First-principles data

GFN1-xTB (tight binding) predicts that orthorhombic W3SeS (space group Cmcm) has a mean atomic volume of 16.9 Å3/atom.
PET-MAD-S 1.6 (machine-learned potential) predicts that cubic Ba6MgPbO2 (space group Fm-3m) (-1% biaxial strain in the (001) plane) has a mean atomic volume of 33.0 Å3/atom.
PET-OMat-S (machine-learned potential) gives Mg6S3SeTe2 (space group Cm) a mean atomic volume of 27.1 Å3/atom.
HSE06 gives trigonal Ir2Ni (space group P-3m1) (+0.75% biaxial strain in the (11-20) plane) a mean atomic volume of 13.1 Å3/atom.
HSE06 gives trigonal La3Y2LuO9 (space group P3m1) a mean atomic volume of 14.8 Å3/atom.
LDA predicts that HfTa (space group Pm-3m) (-0.75% biaxial strain in the (001) plane) has a mean atomic volume of 18.5 Å3/atom.
PBEsol predicts that triclinic SrAg2GeS2Se2 (space group P1) (-3% biaxial strain in the (010) plane) has a mean atomic volume of 22.9 Å3/atom.
HSE06+D3(BJ) predicts that tetragonal SrBi4O6Br2 (space group I4/mmm) has a mean atomic volume of 18.1 Å3/atom.
When C13H16Ru (P-1) at ambient pressure is measured, the volume is 8.54 Å³/atom (100 K, diffraction). r²SCAN+D3(BJ) predicts that triclinic C13H16Ru (space group P-1) (at 8 GPa) has a mean atomic volume of 6.5 Å3/atom.
PBEsol gives orthorhombic HfTi2SiO8 (space group Pmmn) a mean atomic volume of 10.3 Å3/atom.
MACE-MPA-0 (machine-learned potential) predicts that orthorhombic Cu2Bi2HfO4SeS (space group Cmcm) has a mean atomic volume of 15.0 Å3/atom.
PBEsol gives Sc2ZrNiCu2Ga3 (space group Imm2) a mean atomic volume of 15.6 Å3/atom.
r2SCAN predicts that rhombohedral Pb3MgSnSe5 (space group R3m) has a mean atomic volume of 27.3 Å3/atom.
SCAN predicts that orthorhombic GaAlSbAs (space group Pmm2) has a mean atomic volume of 25.7 Å3/atom.
PBEsol predicts that tetragonal BaTi2SnO6 (space group P4/mmm) has a mean atomic volume of 12.2 Å3/atom.
HSE06 gives Cs3Rb2AuBiSb (space group R3m) a mean atomic volume of 45.2 Å3/atom.
r2SCAN predicts that monoclinic CuWO3F2 (space group P2_1/m) (at 4 GPa) has a mean atomic volume of 12.2 Å3/atom.
PBEsol predicts that tetragonal Cr4Al3 (space group I4/mmm) (+1.6% biaxial strain in the (001) plane) (remark: doubtful) has a mean atomic volume of 12.8 Å3/atom.
Experiment gives CH4N2S (P21/c) at ambient pressure a volume of 11.88 Å³/atom (diffraction). PET-MAD-S 1.6+D3(BJ) (machine-learned potential) gives monoclinic CH4N2S (space group P2_1/c) (at 2 GPa) a mean atomic volume of 10.3 Å3/atom.
MACE-MPA-0 (machine-learned potential) predicts that YNiAg (space group Pmma) has a mean atomic volume of 20.7 Å3/atom.
PBEsol gives CrRh2Pb (space group I4/mmm) a mean atomic volume of 15.4 Å3/atom.
HSE06 predicts that Sn3Ge (space group I-42d) has a mean atomic volume of 25.1 Å3/atom.
PET-OMat-S (machine-learned potential) gives monoclinic Pt7In3 (space group C2/m) (at 10 GPa) a mean atomic volume of 16.1 Å3/atom.
HSE06 gives tetragonal Y2PN2 (space group I4/mmm) a mean atomic volume of 16.8 Å3/atom.